open-framework elemental silicon (Si24) by LDA → volume 21.1 Å³/atom; vs experiment: Si (Fd-3m): volume 20.02 Å³/atom (300 K, diffraction)
monoclinic ordered Ga₀.₅Al₀.₅P in Cm, Cm atomic arrangement with 56% mixed pairs by GFN1-xTB (tight binding) → volume 21.9 Å³/atom
tetragonal Pb₂ZrTiO₆ (lead zirconate titanate 50/50) in P4mm, uniaxial strain ∥ [001]: -1% by CHGNet 0.3.0+D3(BJ) (machine-learned potential) → volume 13.8 Å³/atom
tetragonal ordered Li₀.₅Cs₀.₅Br in P4/mmm by PET-OMAD-S (machine-learned potential) → volume 29.4 Å³/atom